compound, symmetry, method, volume per atom [A^3/atom], experimental value
HgIn2Se4, #121, DFT (r2SCAN), 29.1, HgIn2Se4 (I-4): volume = 28.00 Å³/atom (diffraction)
Ti6AuIn, #225, DFT (r2SCAN), 17.8, -
Ge2SeSF4, Imm2, r2SCAN+D4, 18.1, -
BeBP3O10, #4, r2SCAN+rVV10, 14.1, -
LiMgHg2, P4/mmm, DFT (r2SCAN), 19.2, -
Ga2Si3O7, Cmc21, r2SCAN+rVV10, 13.7, -
SrGaGe, #187, DFT (r2SCAN), 24.8, -
LiAlC, #186, DFT (r2SCAN), 9.8, -
ErOBr, #166, r2SCAN+rVV10, 20.0, -
Cu2SbAsS4, P21/c, DFT (r2SCAN), 20.1, -
LiHCl2, #31, hybrid DFT (HSE06), 19.8, -
LiCoPO4, Pnma, r2SCAN+U, 10.1, "volume = 10.15 Å³/atom (243 K, diffraction)"
Bi2WO6, I-42m, r2SCAN+rVV10, 15.6, "Bi2WO6 (Pca21): volume = 13.53 Å³/atom (296 K, diffraction)"
TlGeSbTe3, P3m1, r2SCAN+rVV10, 31.0, -
Dy2Ti2O7, Fd-3m, DFT (r2SCAN), 11.7, -
Cs2CaSiO4, #36, DFT (r2SCAN), 20.6, -
Ba3B6O11F2, #4, DFT (r2SCAN), 12.1, "volume = 12.03 Å³/atom (296 K, diffraction)"
K2Pb7, #164, DFT (r2SCAN), 35.0, -
HfWC2, #166, DFT (r2SCAN), 11.3, -
RbIO2F2, #4, r2SCAN+rVV10, 17.9, -
BaPtSe, #63, hybrid DFT (HSE06), 29.0, -
NeAs2, #194, r2SCAN+D4, 26.9, -
K3BP2, Immm, r2SCAN+rVV10, 28.9, K3BP2 (C2/c): volume = 29.20 Å³/atom (diffraction)
ordered In0.5Al0.5Se, #140, hybrid DFT (HSE06), 26.2, -
Na5Li3Nb8O24, R3, DFT (r2SCAN), 11.6, -
CsPt3Pb3, #166, DFT (r2SCAN), 29.0, -
MgAgZn, Imma, DFT-PBEsol, 17.1, -
TlIClF, #11, rev-vdW-DF2, 29.4, -
Y2InGe2, #127, DFT (r2SCAN), 22.8, -
S4Cl, #44, r2SCAN+rVV10, 26.2, -
TiCrH4, P4/mmm, DFT (r2SCAN), 7.0, -
La2Al2I, #187, r2SCAN+rVV10, 29.4, La2Al2I (P63/mmc): volume = 29.14 Å³/atom (diffraction)